Simulation summary

| formula | space group | system | functional | remark | mean atomic volume [Å³/atom] | experiment |
|---|---|---|---|---|---|---|
| rhombohedral ordered AlP₀.₂Sb₀.₈ | R3m, rhombohedral | - | r2SCAN | - | 27.6 | - |
| NaSrLaBr6 | P3 | - | PBEsol | - | 28.2 | - |
| L12 TiPt₃ | Pm-3m, cubic | uniaxially strained by -2% along [111] | PET-OMat-S (machine-learned potential) | - | 15.2 | unstrained TiPt3 (Pm-3m): volume 14.80 Å³/atom (diffraction) |
| rhombohedral AuVO₃ | R-3, rhombohedral | - | PBEsol | - | 11.8 | - |
| rhombohedral Mg₂ScNbO₆ | R3, rhombohedral | - | SevenNet-0 (machine-learned potential) | - | 11.4 | - |
| β-Ga₂Se₃ | - | +3% equibiaxial strain in (010) | PBEsol | - | 25.5 | unstrained Ga2Se3 (Cc): volume 24.56 Å³/atom (diffraction) |
| orthorhombic Al₄GeHfO₁₀ | Amm2, orthorhombic | at a pressure of 10 GPa | PBEsol0+SOC | - | 9.8 | - |
| fcc Ir | - | uniaxially strained by +0.8% along [110] | PBEsol | - | 14.1 | unstrained Ir (Fm-3m): volume 14.15 Å³/atom (diffraction) |
| monoclinic ordered Ge₀.₂Si₀.₈C | Cm, monoclinic | - | PBEsol | - | 11.0 | - |
| rhombohedral ordered ZnS₀.₅Te₀.₅ | R3m, rhombohedral | - | PBEsol+U | - | 22.7 | - |
| tetragonal SrMgO₂ | I4₁/amd, tetragonal | - | SOGGA11 | - | 14.1 | - |
| CdZn3Se3Te | P3m1 | -0.75% uniaxial strain along [11-20] | optPBE-vdW | - | 26.8 | - |
| monoclinic KLaHf₂O₆ | C2/m, monoclinic | - | MACE-MPA-0 (machine-learned potential) | - | 19.1 | - |
| orthorhombic Ag₄Zn₂InGa | Cmmm, orthorhombic | uniaxially strained by +1.5% along [001] | HSE06 | - | 17.5 | - |
| rhombohedral Hg₂Zn₂S₃Se | R3m, rhombohedral | - | Stillinger-Weber (force field) | - | 23.3 | - |
| orthorhombic LaCo₃Pd₂ | Cmmm, orthorhombic | - | HSE06 | doubtful: the cells may be in different spin or electronic states, so their differences needn't come from the stated change | 17.3 | - |